{"compound": "Ni2AuIn2(100) surface", "space_group": "P4/mbm", "system": "t_film = 6.9 Å", "method": "DFT (PBEsol)", "surface energy [J/m^2]": 1.56}
{"compound": "SrAgCu(11-20) surface", "space_group": "P-6m2", "system": "t_film = 6.7 Å", "method": "hybrid DFT (HSE06)", "remark": "doubtful: it includes the strain energy of another functional's geometry", "surface energy [J/m^2]": 0.70}
{"compound": "Sc2ZrCoCu2Al3(010) surface", "space_group": "Amm2", "system": "t_film = 22.6 Å", "method": "DFT (PBEsol)", "calculated energy gap [eV]": 0.00}
{"compound": "stannite copper cobalt tin selenide", "system": "substitutional Zn impurity at the Cu site (ZnCu), on 1 of 8 sublattice sites", "method": "r²SCAN+rVV10", "remark": "doubtful", "total spin moment ms of the cell [μ_B]": 0.000, "maximum site-projected spin moment [μ_B]": 2.257}
{"compound": "Sc3S2", "space_group": "R-3c", "system": "(0001) surface, 8.8 Å film", "method": "DFT (LDA)", "remark": "doubtful: it includes the strain energy of another functional's geometry", "surface energy [J/m^2]": 1.49}
{"compound": "Au3Cu", "space_group": "I4/mmm", "expt.": "Au3Cu (ordered L1_2, Pm-3m): band gap = 0 eV (metallic, no gap)", "method": "HSE12s", "calculated energy gap [eV]": 0.00}
{"compound": "MAX-phase V2GaC", "expt.": "a = 2.93, c = 12.84 Å (MAX phase)", "method": "DFT (r2SCAN)", "length of lattice vector a [Å]": 2.919, "lattice parameter c [Å]": 12.77}
{"compound": "SrCa3Au2Zn6", "space_group": "Pm", "method": "DFT (PBEsol)", "V/N [Å^3/atom]": 20.8}
{"compound": "TiCo2Ni3Al4", "space_group": "P4mm", "method": "DFT (r2SCAN)", "length of lattice vector a [Å]": 2.832, "lattice parameter c [Å]": 14.78}
{"compound": "MnPdTe4(010) surface", "space_group": "C2/m", "system": "t_film = 4.0 Å", "method": "DFT (PBEsol)", "density of electronic states g(E) within roughly 0.2 eV on either side of the Fermi level [states/eV per atom]": 0.753, "DOS spin polarization near EF [%]": -11.93, "maximum site-projected spin moment [μ_B]": 3.126}
{"compound": "BaPdGeSi2", "space_group": "I4mm", "system": "substitutional In impurity at the Ge site (InGe), on 1 of 5 sublattice sites", "method": "hybrid DFT (HSE06)", "density of electronic states g(E) within roughly 0.4 eV on either side of the Fermi level [states/eV per atom]": 0.291}
{"compound": "GaAl2P3(110) surface", "space_group": "C2221", "system": "t_film = 5.2 Å", "method": "HISS", "calculated direct gap Eg,dir [eV]": 2.806}
{"compound": "MgCu4In", "space_group": "F-43m", "system": "substitutional Al impurity at the In site (AlIn), on 1 of 4 sublattice sites", "method": "DFT (LDA)", "ΔE_sub [eV]": -0.11}
{"compound": "Ti6C3N2", "space_group": "C2/m", "method": "GFN1-xTB (tight binding)", "V/N [Å^3/atom]": 10.4}
{"compound": "FeCo2Ni", "space_group": "P4mm", "system": "(110) surface, 3.5 Å film", "method": "BEEF-vdW", "remark": "doubtful: it includes the strain energy of another functional's geometry", "surface energy [J/m^2]": 2.36}
{"compound": "Nb3N(100) surface", "space_group": "Pnma", "system": "t_film = 8.2 Å", "method": "vdW-DF-cx", "E_vac − EF [eV]": 3.82}
{"compound": "Ge9C(010) surface", "space_group": "Cm", "system": "t_film = 3.9 Å", "method": "DFT (PBEsol)", "surface energy [J/m^2]": 0.79}
{"compound": "AsSeCl", "space_group": "C2/m", "method": "PET-OMat-S+D3(BJ) (machine-learned potential)", "V/N [Å^3/atom]": 24.3}
{"compound": "ScIn3Ga4O12", "space_group": "C2/m", "method": "DFT (r2SCAN)", "V/N [Å^3/atom]": 11.4}
{"compound": "Mg3Y3Zn2Al", "space_group": "P-62m", "system": "(10-10) surface, 6.6 Å film", "method": "HISS", "E_vac − EF [eV]": 3.12}
{"compound": "NiAs-type titanium(II) selenide", "system": "substitutional Bi impurity at the Ti site (BiTi), on 1 of 18 sublattice sites", "method": "hybrid DFT (HSE06)", "density of electronic states g(E) within roughly 0.4 eV on either side of the Fermi level [states/eV per atom]": 0.452}
{"compound": "Hf3TiSe8", "space_group": "P-3m1", "method": "DFT (LDA)", "remark": "doubtful: it includes the strain energy of another functional's geometry", "E_form [eV atom⁻¹]": -1.26}
{"compound": "BeZnTe2", "system": "(010) surface slab, ~8 Å slab cut parallel to {11-20} of the hexagonal parent structure, with S occupying the outermost Te sites", "method": "mBEEF", "CBM depth below vacuum [eV]": 3.15}
{"compound": "InGa3P3Sb(11-20) surface", "space_group": "P3m1", "system": "t_film = 6.0 Å", "method": "DFT (PBEsol)", "ionization energy [eV]": 5.18}
{"compound": "SrGeV2O8(100) surface", "space_group": "C2/m", "system": "t_film = 12.6 Å", "method": "HSEsol", "CBM depth below vacuum [eV]": 4.92}
{"compound": "Ti2PtNiSi2", "space_group": "R3m", "system": "substitutional Ta impurity at the Ti site (TaTi) (10-fold site), on 1 of 8 sublattice sites", "method": "SG4", "remark": "doubtful: it includes the strain energy of another functional's geometry", "ΔE_sub [eV]": 1.25}
{"compound": "anti-B-sesquioxide-type trimagnesium dinitride", "space_group": "C2/m", "expt.": "Mg3N2 (Ia-3): band gap = 2.8 eV", "method": "r²SCAN+rVV10", "calculated energy gap [eV]": 2.11}
{"compound": "cubic niobium-three-tin", "system": "substitutional Pd impurity at the Nb site (PdNb), on 1 of 24 sublattice sites", "method": "HISS", "density of electronic states g(E) within roughly 0.4 eV on either side of the Fermi level [states/eV per atom]": 0.680}
{"compound": "ZrGe2O6(10-11) surface", "space_group": "P-31m", "system": "t_film = 12.4 Å", "method": "rigid-ion Morse (force field)", "surface energy [J/m^2]": 1.96}
{"compound": "Zr2Sc16As6P9S3", "space_group": "P1", "system": "near configuration", "method": "r²SCAN+SOC", "density of electronic states g(E) within roughly 0.4 eV on either side of the Fermi level [states/eV per atom]": 0.253}
{"compound": "ZnLaSn", "space_group": "I4/mmm", "method": "DFT (LDA)", "V/N [Å^3/atom]": 24.7}
{"compound": "Ti3Ni", "space_group": "Pm-3n", "system": "substitutional Hf impurity at the Ti site (HfTi), on 1 of 24 sublattice sites", "method": "PET-OMat-S (machine-learned potential)", "ΔE_sub [eV]": 0.28}